{"compound": "BiVSe4 (bismuth vanadium selenide)", "space_group": "P2/m", "system": "sheet, 1L nanosheet", "method": "PBE+D3(BJ)", "calculated band-gap energy [eV]": 0.00}
{"compound": "HfSnSe4 (hafnium tin selenide)", "space_group": "C2", "method": "HSE06 hybrid DFT", "calculated band-gap energy [eV]": 1.69}
{"compound": "B2CSe", "space_group": "R3m", "system": "sheet, 2 monolayers", "method": "HSE06@PBE", "calculated band-gap energy [eV]": 1.29}
{"compound": "zinc-blende cadmium oxide", "system": "(110) facet, 5.5 Å thick film", "method": "HSE06 hybrid DFT", "calculated band-gap energy [eV]": 1.94, "measured": "bulk CdO (Fm-3m): optical gap 2.1 eV (mostly optical gaps, may exceed electronic gap)"}
{"compound": "SnGe2O6", "space_group": "C2/c", "system": "(001) facet, 7.9 Å thick film", "method": "HSE06@PBE", "calculated band-gap energy [eV]": 2.67}
{"compound": "Co2FeSi (cobalt iron silicide)", "space_group": "Fm-3m", "system": "(110) facet, 5.9 Å thick film", "method": "GGA-PBEsol", "calculated band-gap energy [eV]": 0.00}
{"compound": "copper(I) iodide (CuI)", "space_group": "P3m1", "system": "sheet, 3 monolayers", "method": "HSE06 hybrid DFT", "calculated band-gap energy [eV]": 3.00, "measured": "bulk CuI (cubic (Td)): band gap 3.12 eV (single crystal, direct)"}
{"compound": "silver diphosphide (AgP2)", "space_group": "P2_1/c", "method": "GGA-PBE", "calculated band-gap energy [eV]": 0.61}
{"compound": "Cd3Se2Te", "space_group": "P3m1", "system": "(11-20) surface, 8.8 Å film", "method": "HSEsol", "calculated band-gap energy [eV]": 2.12}
{"compound": "thallium gallium telluride (TlGaTe2)", "space_group": "I4/mcm", "method": "GW (G0W0@PBE)", "calculated band-gap energy [eV]": 1.10, "measured": "band gap 0.84 eV (thermal gap from electrical transport)"}
{"compound": "ilmenite-type ZnSnO3", "space_group": "R-3", "system": "(0001) surface, 9.5 Å film", "method": "HSE06@PBE", "calculated band-gap energy [eV]": 3.58, "measured": "bulk ZnSnO3 (R-3): optical gap 3.7 eV (at an unstated temperature, by optical absorption)"}
{"compound": "fluorite-type strontium fluoride", "method": "GGA-PBE", "calculated band-gap energy [eV]": 6.75}
{"compound": "scheelite-type potassium pertechnetate", "method": "HSEsol", "calculated band-gap energy [eV]": 4.77}
{"compound": "InAlGa2O6", "space_group": "Cm", "method": "GGA-PBE", "calculated band-gap energy [eV]": 2.21}
{"compound": "ZrO2", "space_group": "P42/nmc", "system": "(100) surface, 7.2 Å film", "method": "GGA-PBEsol", "calculated band-gap energy [eV]": 3.45, "measured": "bulk ZrO2 (tetragonal, P42/nmc): band gap 5.8 eV"}
{"compound": "Pb2ZrSnO6 (lead zirconium tin oxide)", "space_group": "P4mm", "method": "HSE06@PBE", "calculated band-gap energy [eV]": 3.45}
{"compound": "B20 PtAl", "space_group": "P2_13", "system": "(001) facet, 7.3 Å thick film", "method": "GGA-PBEsol", "calculated band-gap energy [eV]": 0.00, "measured": "bulk PtAl (cubic chiral B20 (FeSi type), P213): band gap 0 eV (metallic, no gap)"}
{"compound": "zirconium diarsenide (ZrAs2)", "space_group": "Pnma", "system": "(010) facet, 3.6 Å thick film", "method": "DFT-LDA", "calculated band-gap energy [eV]": 0.00}
{"compound": "intermetallic MgLuYAl", "space_group": "F-43m", "method": "GGA-PBE", "calculated band-gap energy [eV]": 0.00}
{"compound": "GaAl3AsSb3", "space_group": "R3m", "system": "(11-20) surface, 8.6 Å film", "method": "r2SCAN+rVV10", "calculated band-gap energy [eV]": 1.04}
{"compound": "orthorhombic bismuth trifluoride", "system": "(100) facet, 9.8 Å thick film", "method": "GLLB-SC", "calculated band-gap energy [eV]": 7.55}
{"compound": "SnSSe", "space_group": "Cm", "method": "HSE06@PBE", "calculated band-gap energy [eV]": 1.44, "measured": "SnSSe (alloy, P-3m1): band gap 1.59 eV (nanostructure, diffuse reflectance)"}
{"compound": "CaCd2C3N6", "space_group": "C2/m", "system": "(010) facet, 5.3 Å thick film", "method": "PBE0@PBE", "calculated band-gap energy [eV]": 4.28}
{"compound": "WSSe", "space_group": "P-3m1", "method": "HSE06@PBE", "calculated band-gap energy [eV]": 1.16, "measured": "WSSe (P3m1): optical gap 1.9 eV (film, 1 layer, 0 K, photoluminescence)"}
{"compound": "Cd6Te5Se", "space_group": "P31m", "method": "PBE0@PBE", "calculated band-gap energy [eV]": 1.93}
{"compound": "MoOS", "space_group": "F-43m", "system": "(110) surface, 5.9 Å film", "method": "HSE06 hybrid DFT", "calculated band-gap energy [eV]": 0.00}
{"compound": "orthorhombic palladium disulfide", "system": "(010) facet, 11.2 Å thick film", "method": "GGA-PBE", "calculated band-gap energy [eV]": 0.00, "measured": "bulk PdS2 (Pbca): band gap 0.7 eV"}
{"compound": "BiSbS2I2", "space_group": "Pmn2_1", "system": "sheet, 1L nanosheet", "method": "HSE06 hybrid DFT", "calculated band-gap energy [eV]": 2.40}
{"compound": "Mg2SiGeN4", "space_group": "Pc", "method": "HSE06 hybrid DFT", "calculated band-gap energy [eV]": 4.64}
{"compound": "trigonal barium disilicide", "method": "DFT-LDA", "calculated band-gap energy [eV]": 0.00, "measured": "BaSi2 (Pnma): band gap 1.24 eV (diffuse reflectance)"}
{"compound": "Al2SeS", "space_group": "R3m", "system": "sheet, 1L nanosheet", "method": "PBE+rVV10L", "calculated band-gap energy [eV]": 2.05}
{"compound": "tungsten disulfide (WS2)", "space_group": "P6_3/mmc", "system": "sheet, 1L nanosheet", "method": "HSEsol", "calculated band-gap energy [eV]": 2.43, "measured": "WS2 (2H monolayer, P63/mmc): band gap 2.0 eV (monolayer, 300 K, scanning tunneling spectroscopy)"}